First-principles data

When delafossite silver indium oxide is calculated with r2SCAN, the crystallographic density D_x is 7.17 g/cc, the energy above the convex hull of competing phases is -31 meV/atom and the crystal binding energy relative to isolated atoms is 3.98 eV/atom.

We ran r2SCAN+D4 on thorium nitride iodide [P4/nmm, tetragonal] and found that its formation enthalpy is -2.1 eV/atom.

We ran HSE06 on InPS4 [I-4, tetragonal] and found that its theoretical electronic band gap is 3.5 eV. Experiment gives InPS4 (I-4) a band gap of 3.44 eV.

We ran PBE on TlCa2I5 [Cc] and found that its formation enthalpy is -1.4 eV/atom.

When NaAgBiO3 (sodium silver bismuth oxide) [Pnn2, orthorhombic] is calculated with r2SCAN, the clamped-ion permittivity ε_∞ computed with the r2SCAN functional is 6.35.

We ran r2SCAN on Ac2CoAlO6 (actinium cobalt aluminum oxide) [Fm-3m, cubic] and found that its net magnetic moment μ is 0.0 μB per atom.

When KNiMnF6 (potassium nickel manganese fluoride) [Imma, orthorhombic] is calculated with r2SCAN+U, the formation enthalpy is -2.7 eV/atom.

We ran r2SCAN on U2Os4Ir2B (uranium osmium iridium boride) [I4/mmm, tetragonal] and found that its formation enthalpy is -0.4 eV/atom.

When beta-arsenic telluride [R-3m, rhombohedral] is calculated with PBE, the net magnetic moment μ is 0.0 μB per atom.

We ran r2SCAN on intermetallic ReAl [P4/nmm, tetragonal] (without spin polarization) and found that its crystallographic density D_x is 12.55 g/cc, its crystal binding energy relative to isolated atoms is 5.93 eV/atom and its DOS(E_F) is 0.15 per eV per atom.

When Li2MnO2 (lithium manganese oxide) [I2_12_12_1, orthorhombic] is calculated with r2SCAN, the net magnetic moment μ is 0.0 μB per atom.

When CoPtO3 (cobalt platinum oxide) [R-3, rhombohedral] is calculated with r2SCAN+U, the crystallographic density D_x is 9.28 g/cc and the energy above the convex hull of competing phases is 55 meV/atom.

We ran r2SCAN on SrNbS2 (strontium niobium sulfide) [R-3m, rhombohedral] and found that its V/N is 22 Å³ per atom.

We ran PBE on BaNiSb2 [Cccm] and found that its V/N is 28 Å³ per atom.

When MgCr2O4 [Fd-3m] (bands: r2scan) is calculated with constrained RPA (on r2SCAN's bands without spin), the partially screened Coulomb interaction U of the frontier d bands (cRPA) is 4.5 eV, the cRPA Hund's coupling J for the frontier d bands is 0.52 eV, the U/W (cRPA, frontier d bands) is 2.42 and the ratio (cost of electron transfer between two ions)/(orbital broadening by hopping) is 3.57.

We ran r2SCAN on B4CHf3 [P6_3/mmc, hexagonal] and found that its bulk modulus is 250 GPa.